{"formula": "sudovikovite (PtSe2)", "xc": "rev-vdW-DF2", "V/N [A^3/atom]": 21, "lab value": "volume = 20.18 Å³/atom (diffraction)"}
{"formula": "Tl5Ga3", "sg": "C2/m", "xc": "LDA", "V/N [A^3/atom]": 24}
{"formula": "MnPdNiIn", "sg": "F-43m", "xc": "PBEsol", "D_calc [g cm⁻³]": 9.551, "mean distance to the closest neighbouring atom [Å]": 2.664, "a-axis lattice constant [Å]": 6.152, "average Pd-site bond length (8 nearest neighbors) [Å]": 2.664}
{"formula": "NaFeF3", "sg": "Cmcm", "case": "+1.5% biaxial strain parallel to (010), zero out-of-plane strain", "xc": "MACE-MPA-0 (machine-learned potential)", "E_strain [meV atom⁻¹]": 2.235, "direction-averaged in-plane stress σip (positive for tension) [GPa]": 1.819}
{"formula": "SnPtS2Se2", "sg": "C2/m", "xc": "PBE+D3(BJ)", "V/N [A^3/atom]": 21}
{"formula": "ScPb2NbO6", "sg": "Pmm2", "case": "uniaxial strain ε = +1.6% along [010]", "xc": "MACE-MPA-0 (machine-learned potential)", "V/N [A^3/atom]": 15}
{"formula": "TlGaSSe", "sg": "P4/mmm", "xc": "PBEsol", "density of states within about 0.2 eV of the Fermi energy [states/eV per atom]": 0.434, "average vF [10⁵ m/s]": 8.557}
{"formula": "CdZnTe2", "sg": "R3m", "xc": "MACE-MPA-0+D3(BJ) (machine-learned potential)", "V/N [A^3/atom]": 32}